{"compound": "cubic V3Al2N", "space_group": "P4132", "method": "r2SCAN meta-GGA", "bulk modulus [GPa]": 207}
{"compound": "hexagonal KZn(CO3)F", "space_group": "P-6c2", "method": "r²SCAN + spin-orbit coupling", "r2SCAN gap with the coupling [eV]": 4.85}
{"compound": "tetragonal Sr2MnZn2As2O2", "space_group": "I4/mmm", "method": "r2SCAN meta-GGA", "energy of formation [eV per atom]": -1.6}
{"compound": "monoclinic Li4FeAsO6", "space_group": "C2", "method": "r²SCAN+U", "nearest neighbours (As–O) [Å]": 1.84, "nearest neighbours (Fe–O) [Å]": 2.01, "nearest neighbours (Li–O) [Å]": 2.02}
{"compound": "trigonal KCoS2", "space_group": "P-3m1", "method": "r2SCAN meta-GGA", "volume [Å³ per atom]": 18}
{"compound": "rhombohedral Y2Zn15Ga2", "space_group": "R-3m", "method": "r2SCAN meta-GGA", "electrons per atom (filled shells, Ga 4p)": 3.2, "band centre from the Fermi level (filled shells, Ga 4p) [eV]": -4.01}
{"compound": "Li4Y3US8", "space_group": "R-3m", "method": "r2SCAN meta-GGA", "sizes of spin moments (with spin-orbit coupling, U) [μB]": 2.31, "net spin moment (with spin-orbit coupling) [μB per formula unit]": 2.89}
{"compound": "Y5Cu2Te", "space_group": "I4/mcm", "method": "r2SCAN meta-GGA", "interband ε2 (0.5 eV)": 64, "interband ε2 (0.75 eV)": 46, "interband ε2 (1 eV)": 38, "interband ε2 (1.25 eV)": 26, "interband ε2 (1.5 eV)": 19, "interband ε2 (2 eV)": 14}
{"compound": "orthorhombic SrCu2SeS", "space_group": "Cmcm", "method": "r2SCAN meta-GGA", "elastic constant (C44) [GPa]": 34.5, "elastic constant (C55) [GPa]": 55.3, "elastic constant (C66) [GPa]": 23.0}
{"compound": "orthorhombic K4PI", "space_group": "Pnma", "method": "r²SCAN+rVV10", "field gradient Vzz (P) [×10²¹ V/m²]": -2.74, "field gradient's asymmetry (P)": 0.37, "field gradient Vzz (I) [×10²¹ V/m²]": 2.83, "field gradient's asymmetry (I)": 0.29, "quadrupole coupling size (I) [MHz]": 47.1, "highest NQR line (I) [MHz]": 13.9}
{"compound": "EuMoON2", "space_group": "P1", "method": "r2SCAN meta-GGA", "electrons per atom (filled shells, O 2p)": 4.9, "band centre from the Fermi level (filled shells, O 2p) [eV]": -4.43, "electrons per atom (filled shells, N 2p)": 3.9, "band centre from the Fermi level (filled shells, N 2p) [eV]": -4.11}
{"compound": "Ra2AsCl", "space_group": "R-3m", "method": "r²SCAN + spin-orbit coupling", "valence spin splitting [meV]": 0.00, "valence spin splitting coefficient α [eV Å]": 0.00, "conduction spin splitting [meV]": 0.00, "conduction spin splitting coefficient α [eV Å]": 0.00}
{"compound": "orthorhombic Pd2RuSe2", "space_group": "Ibam", "method": "r2SCAN meta-GGA", "mean interband ε2 from 800 to 2500 nm": 33}
{"compound": "cubic MgNiPdZn", "space_group": "F-43m", "method": "r2SCAN meta-GGA", "volume [Å³ per atom]": 14}
{"compound": "SrNi2(AsO4)2", "space_group": "R-3", "method": "r²SCAN+U", "bulk over shear modulus": 1.61, "longitudinal sound speed [km/s]": 5.13, "transverse sound speed [km/s]": 2.99, "mean sound speed [km/s]": 3.32, "Debye temperature [K]": 430, "minimum lattice thermal conductivity [W/(m K)]": 1.2}
{"compound": "tetragonal Zr2Ru5GeSi2", "space_group": "P4/mbm", "method": "r2SCAN meta-GGA", "quadrupole coupling size (Ge) [MHz]": 33.9, "highest NQR line (Ge) [MHz]": 5.66, "field gradient Vzz (Si) [×10²¹ V/m²]": 0.59, "field gradient's asymmetry (Si)": 0.29}
{"compound": "orthorhombic RbMgAuS2", "space_group": "Cmme", "method": "r²SCAN+rVV10", "energy of formation [eV per atom]": -1.2}
{"compound": "tetragonal Y2RuPtC", "space_group": "P4/mmm", "method": "r2SCAN meta-GGA", "reflectance (450 nm) [%]": 38, "reflectance (550 nm) [%]": 42, "reflectance (633 nm) [%]": 51, "reflectance (650 nm) [%]": 53}
{"compound": "orthorhombic Ru2InP", "space_group": "Pmmn", "method": "r2SCAN meta-GGA", "absorption of a small sphere in water (400 to 700 nm) [μm²/μm³]": 11, "absorption of a small sphere in water (700 to 1350 nm) [μm²/μm³]": 5.6}
{"compound": "rhombohedral magnesium sulfide", "space_group": "R3m", "method": "r2SCAN meta-GGA", "shear modulus [GPa]": 21.1, "Young's modulus [GPa]": 56.5, "Poisson ratio": 0.34, "density [g/cm³]": 2.06, "hydrostatic bulk modulus [GPa]": 59.8, "universal anisotropy index": 0.15, "experimental value": "MgS (Fm-3m): bulk modulus = 78.9 GPa (powder, high-pressure equation of state); MgS (cubic, Fm-3m): density = 2.68 g/cm³ (298 K)"}
{"compound": "SrTiF5", "space_group": "C2/c", "method": "r²SCAN+U", "remark": "elastically unstable", "elastic constant (C44) [GPa]": 13.6, "elastic constant (C55) [GPa]": 42.0, "elastic constant (C66) [GPa]": -1.3, "elastic constant (C15) [GPa]": -17.2, "elastic constant (C25) [GPa]": -11.5, "elastic constant (C35) [GPa]": -15.3}
{"compound": "Rb2ScSe3", "space_group": "Cmcm", "method": "r²SCAN+rVV10", "nearest neighbours (Sc–Se) [Å]": 2.46, "nearest neighbours (Rb–Se) [Å]": 3.47}
{"compound": "orthorhombic TlGeI3", "space_group": "Pnma", "method": "r²SCAN+rVV10 shifted to the HSE06 gap", "calculated onset above band gap [eV]": 0.18, "onset of direct absorption at 10 per μm [eV]": 3.05, "direct absorption at 589 nm [per μm]": 0.00, "efficiency of an ideal solar cell 0.5 μm thick by direct absorption [%]": 9.0}
{"compound": "monoclinic CaLa2PtO6", "space_group": "P21/c", "method": "r2SCAN meta-GGA", "electrons per atom (filled shells, O 2p)": 4.9, "band centre from the valence band top (filled shells, O 2p) [eV]": -2.77}